When HfSSe (space group P3m1) is calculated with rev-vdW-DF2, the bulk modulus B0 is 41 GPa.

We ran DFT (PBEsol) on rock-salt yttrium monobismuthide (space group Fm-3m) and found that its bulk modulus B0 is 60 GPa.

We ran PET-OMat-S (machine-learned potential) on lithium gallium ditelluride (space group R3m) and found that its bulk modulus B0 is 24 GPa.

As measured, CrNbO4 (alloy, P42/mnm) has a bulk modulus of 180 GPa. We ran PET-OMat-S+D3(BJ) (machine-learned potential) on CrNbO4 (space group Cmcm) (remark: not the ground state) and found that its bulk modulus B0 is 88 GPa.

When CaH₄MgO₄ (space group C2/m) is calculated with PBE+D3(BJ), the bulk modulus B0 is 48 GPa.

When Ge₅Si₇ (space group P3m1) is calculated with PET-OMat-S (machine-learned potential), the bulk modulus B0 is 72 GPa.

We ran r2SCAN meta-GGA on gallium scandium nitride (GaSc₂N₃) (space group I4/mmm) and found that its bulk modulus B0 is 211 GPa.

As measured, CrO3Pb (cubic perovskite, low-pressure phase, Pm-3m) has a bulk modulus of 59 GPa (298 K, equation-of-state fit with pressure derivative fixed at 4, high-pressure XRD). When cubic perovskite CrO₃Pb (space group Pm-3m) (in the PbTiO₃ lattice) is calculated with PBEsol+U, the bulk modulus B0 is 120 GPa.

We ran PET-OMat-S (machine-learned potential) on zirconium tungsten carbide (ZrWC₂) (space group P-6m2) and found that its bulk modulus B0 is 261 GPa.

We ran PET-OMat-S (machine-learned potential) on ordered RuGe₀.₂₅Si₀.₇₅ (space group R3) and found that its bulk modulus B0 is 187 GPa.

When YSc4GaN6 (space group C2) is calculated with SevenNet-l3i5 (machine-learned potential), the bulk modulus B0 is 194 GPa.

We ran MACE-MPA-0 (machine-learned potential) on intermetallic PdAu₅Al₆ (space group C2/m) and found that its bulk modulus B0 is 88 GPa.

We ran RPBE on Al2PAs (space group R3m) and found that its bulk modulus B0 is 71 GPa.

We ran DFT (PBE) on As₂Ga₂InP (space group P3m1) and found that its bulk modulus B0 is 59 GPa.

We ran PET-MAD-S 1.6 (machine-learned potential) on Y3Sc2AlN6 (space group Cm) and found that its bulk modulus B0 is 150 GPa.

We ran PET-OMAD-S+D3(BJ) (machine-learned potential) on CuAu-I-type GaAs₀.₅Sb₀.₅ (in the Al₂AsSb lattice) and found that its bulk modulus B0 is 55 GPa.

Experimentally, AlF3 (R-3c) has a bulk modulus of 53.06 GPa (powder, 295 K, diamond-anvil X-ray diffraction). When α-AlF3 (space group R-3c) is calculated with AM05, the bulk modulus B0 is 28 GPa.

As measured, ScN (Fm-3m) has a bulk modulus of 221 GPa (powder, synchrotron XRD in a diamond anvil cell to 53.9 GPa). We ran MACE-MPA-0 (machine-learned potential) on cubic scandium mononitride and found that its bulk modulus B0 is 192 GPa.

When ordered Cd₀.₅Zn₀.₅SnO₃ (space group R3) is calculated with SevenNet-0 (machine-learned potential), the bulk modulus B0 is 132 GPa.

We ran DFT (PBE) on tungsten trisulphide (space group P6/mmm) and found that its bulk modulus B0 is 75 GPa.

When NbAl5 (space group P-3m1) is calculated with r2SCAN meta-GGA, the bulk modulus B0 is 103 GPa.

When intermetallic MgAg₂ (space group Fd-3m) is calculated with PET-MAD-S 1.6 (machine-learned potential), the bulk modulus B0 is 72 GPa.

We ran PET-OMat-S (machine-learned potential) on C₂Hf₅N₃ (space group I4/mmm) and found that its bulk modulus B0 is 242 GPa.

Measurements on InP (Fm-3m) find a bulk modulus of 130 GPa (NaCl, high-pressure phase, extrapolated to zero pressure, ADXD). We ran PBE+D4 on rock-salt indium(III) phosphide and found that its bulk modulus B0 is 83 GPa.

We ran GFN1-xTB (tight binding) on SSe₃TiW (space group P3m1) and found that its bulk modulus B0 is 54 GPa.

When intermetallic Fe₈Co₅Pd₃ (space group Cmm2) is calculated with EAM (force field) (remark: doubtful: it relaxed to a cell whose proportions differ from the given one's by over 8%), the bulk modulus B0 is 182 GPa.

Experiment gives unstrained MgO (NaCl-type cubic, Fm-3m) a bulk modulus of 160 GPa (powder, 300 K, synchrotron XRD in diamond-anvil cell). We ran PBEsol+D3 on MgO (space group F-43m) (on the lattice of ZnO) and found that its bulk modulus B0 is 128 GPa.

When bismuth oxyselenide (space group I4/mmm) is calculated with DFT (PBEsol), the bulk modulus B0 is 88 GPa.

Measurements on unstrained MgCr2O4 (normal spinel, Fd-3m) find a bulk modulus of 182.5 GPa (literature compression study). When magnesiochromite (magnesium chromite) (in the MgTi₂O₄ lattice) is calculated with CHGNet 0.3.0 (machine-learned potential), the bulk modulus B0 is 130 GPa.

We ran SevenNet-0 (machine-learned potential) on lithium niobium bismuth oxide (Li₂NbBiO₆) (space group R3) and found that its bulk modulus B0 is 64 GPa.

When strontium magnesium silicide (Sr₃MgSi₈) (space group R32) is calculated with SevenNet-0 (machine-learned potential) (remark: doubtful: it relaxed to a cell whose proportions differ from the given one's by over 8%), the bulk modulus B0 is 57 GPa.

We ran MACE-MPA-0 (machine-learned potential) on intermetallic LiMgAuSn (space group F-43m) and found that its bulk modulus B0 is 61 GPa.